Calculated properties

TiNb15 (Pm-3m), +0.8% biaxial strain in the (110) plane by HISS => computed E_g 0.0 eV
CoSnO₃ (#148) by TPSS => computed E_g 0.5 eV
Ta8Re (I4/mmm) by HSE => computed E_g 0.0 eV
BaZnO₂ (#152), +1% axial strain in the [0001] direction by r²SCANh => computed E_g 3.7 eV
C7H3F2P (P21/m) by HSE06+D3(BJ) => computed E_g 3.4 eV
MgCd₂Zn₃Te₆ (#8) by r²SCAN => computed E_g 1.5 eV
YGaBr₆ (#225) by r²SCAN => computed E_g 1.4 eV
Ga5AlN3P3 (P3m1), on the lattice of Ga5AlN3As3 by BEEF-vdW => computed E_g 0.0 eV
NbCoNiAl (#215) by GGA-PBEsol => computed E_g 0.0 eV
andalusite (Al₂SiO₅), external pressure of 8 GPa by evGW@r²SCAN => computed E_g 8.7 eV; vs experiment: Al2SiO5 (andalusite, Pnnm) at ambient pressure: band gap = 9.2 eV (300 K, normal-incidence specular reflectance)
Ba2Pd2SeS3 (Ima2) by HLE16 => computed E_g 0.7 eV
ZrSiS (#129), (110) biaxial strain, ε_∥ = -3%, ε_⊥ = 0 by r²SCAN => computed E_g 0.0 eV; vs experiment: unstrained ZrSiS (tetragonal layered, P4/nmm): band gap = 0 eV (metallic, no gap)